| Compound | Space group | Case | Theory | Volume [Å3/atom] | experiment |
|---|---|---|---|---|---|
| Ag2CdSiS4 | Pmn21 | - | hybrid DFT (HSE06) | 22.5 | - |
| rhombohedral perovskite LaCuO3 | - | (10-10)-plane biaxial strain: -1% | DFT (PBEsol) | 11.2 | unstrained LaCuO3 (R-3c): volume 11.54 Å³/atom (diffraction) |
| PbSc2GeO6 | R3, No. 146 | - | r2SCAN+rVV10 | 12.2 | - |
| SO2Cl2 | Fdd2, No. 43 | external pressure of 4 GPa | optB88-vdW | 17.3 | - |
| inverse Heusler Co2NiGa | - | - | r2SCAN+rVV10 | 11.5 | - |
| Ag2ZnSiS2Te2 | Fmm2 | - | MACE-MPA-0 (machine-learned potential) | 25.9 | - |
| NbCo5 | Cmmm, No. 65 | - | MACE-MPA-0 (machine-learned potential) | 11.9 | - |
| ordered Mg0.4Hg0.2Zn0.4Se | I-4m2, No. 119 | external pressure of 2 GPa | PET-MAD-S 1.6+D3(BJ) (machine-learned potential) | 24.2 | - |